DFT results

| Compound | Symmetry | Case | Method | Remark | Result | expt. |
|---|---|---|---|---|---|---|
| LaNi2B2C | I4/mmm | - | DFT (PBE) | - | lattice constant a 3.789 Å; lattice constant c 9.837 Å; density 6.817 g/cm³; mean distance to the nearest neighbour 1.902 Å; shortest distance between two atoms 1.493 Å | a = 3.801 Å (298 K) |
| hafnium dioxide (HfO2) | P4_2/nmc | - | DFT (PBEsol) | - | lattice constant a 3.552 Å; lattice constant c 5.131 Å; density 10.80 g/cm³; mean distance to the nearest neighbour 2.057 Å; mean distance from Hf to its 4 nearest neighbours 2.057 Å | HfO2 (tetragonal, P42/nmc): density = 10 g/cm³ |
| gamma-Ir2Zn11 | - | - | DFT (PBEsol) | - | lattice constant a 8.989 Å | a = 9.107 Å (diffraction) |
| chromium monophosphide (CrP) | - | (100) slab, ca. 8 Å thick | DFT (PBEsol) | - | lattice constant a 3.018 Å; lattice constant b 5.890 Å; mean distance to the nearest neighbour 2.288 Å; height between the outermost atoms 7.032 Å | - |
| RbAu3Se2 | P-3m1 | - | DFT (PBEsol) | - | lattice constant a 6.047 Å | a = 6.112, c = 5.224 Å (diffraction) |
| HfSe2 | P-3m1 | P substituting for Se, under -1% of biaxial strain in the (0001) plane, 5.56% P | PBE+D3(BJ) | - | lattice constant a 3.678 Å; lattice constant c 6.071 Å; mean distance from the doped site to its 3 nearest neighbours 2.528 Å; change in volume per atom -0.299 % | - |
| PdCuSi2Ge2 | R3m | - | DFT (PBE) | - | lattice constant a 4.226 Å; lattice constant c 19.71 Å | - |
| ZrGa3 | I4/mmm | Al_{Ga} (site 2 of 2), 3.7% Al doping | r2SCAN meta-GGA | - | lattice constant a 3.886 Å; lattice constant c 9.098 Å; mean distance from the doped site to its 12 nearest neighbours 2.904 Å; change in volume per atom -0.098 % | - |
| Na5MnO4 | Pmn2_1 | N_{O} (site 1 of 3), 6.25% N doping | DFT (PBE) | - | lattice constant a 7.841 Å; lattice constant b 6.080 Å; lattice constant c 5.906 Å; mean distance from the doped site to its nearest neighbour 1.731 Å; change in volume per atom 0.504 % | - |
| 2H-tungsten disulphide | P6_3/mmc | Br_{S}, biaxial ε∥ = +2.4% on (0001), 25% Br | PBE+D3(BJ) | - | lattice constant a 3.229 Å; lattice constant c 12.61 Å; mean distance from the doped site to its 3 nearest neighbours 2.704 Å; change in volume per atom 4.753 % | - |
| SmAgCu4 | F-43m | Pb_{Ag}, 1 in every 4 substituted | DFT (PBEsol) | not the ground state | lattice constant a 7.151 Å; mean distance from the doped site to its 16 nearest neighbours 3.033 Å; change in volume per atom 2.010 % | - |
| In4Ga2P3Sb3 | P3m1 | Ti_{Ga} (next to 4 P), 25% Ti doping | DFT (PBEsol) | - | lattice constant a 4.303 Å; lattice constant c 20.93 Å; mean distance from the doped site to its 4 nearest neighbours 2.458 Å; change in volume per atom -0.131 % | - |
| Mo3CrN4 | P-6m2 | - | DFT (PBE) | doubtful | lattice constant a 2.818 Å; lattice constant c 11.18 Å; density 8.554 g/cm³; mean distance to the nearest neighbour 2.115 Å; shortest distance between two atoms 2.059 Å | - |
| GeSi5 | C2/m | Ga_{Ge}, 1 in every 6 substituted | DFT (PBEsol) | - | lattice constant a 6.673 Å; lattice constant c 6.395 Å; change in volume per atom 0.022 % | - |
| Cu2Al3 | R-3m | Au_{Cu}, 25% Au doping | DFT (PBE) | - | lattice constant a 2.908 Å; mean distance from the doped site to its 12 nearest neighbours 2.831 Å; change in volume per atom 5.239 % | - |
| wurtzite SiGe | P63mc | - | DFT-LDA | - | lattice constant a 3.870 Å; lattice constant c 6.397 Å; density 4.031 g/cm³; mean distance to the nearest neighbour 2.375 Å; mean distance from Ge to its 4 nearest neighbours 2.380 Å | - |